crystal & space group & case & method & remark & result & observed \\
\hline
AlB2-type MoB$_{2}$ & - & - & DFT-r2SCAN & - & bulk modulus 313 GPa & bulk modulus 317 GPa (powder, synchrotron XRD in a diamond anvil cell to 32.1 GPa) \\
Li$_{8}$PbO$_{6}$ & R-3 & (11-20)-plane biaxial strain: -3% & MACE-MPA-0 (machine-learned potential) & - & energy relative to the unstrained cell 8.854 meV/atom; mean in-plane stress, positive in tension -5.111 GPa & - \\
ordered Mg$_{0.75}$Zn$_{0.25}$S & Cmmm & under 6 GPa pressure & AM05 & doubtful: it includes the strain energy of another functional's geometry & enthalpy relative to the R-3m structure 3.62 meV/atom & - \\
GeCSi$_{2}$O$_{8}$ & P3 & under 5 GPa pressure & DFT-r2SCAN & - & calculated band gap 4.9 eV & - \\
AlB7N8 & Pmm2 & at 3 GPa & HSE06@PBE & - & calculated smallest direct gap 3.826 eV & - \\
MnTiCl$_{6}$ & - & two-dimensional (2D) nanosheet, biaxial strain ε$_{∥}$ = +1.2% & PBE+D2 & - & ionization potential 6.3 eV & - \\
Co$_{5}$N$_{8}$ & F-43m & in the Co$_{5}$O$_{8}$ lattice & DFT (LDA) & - & density of states within about 0.4 eV of the Fermi level 0.650 states/eV per atom; spin polarisation near the Fermi level 0.42 %; largest spin moment on one atom 0.071 μB & - \\
In$_{3}$NPAs & Cm & - & DFT-PBE & - & volume 23 Å³ per atom & - \\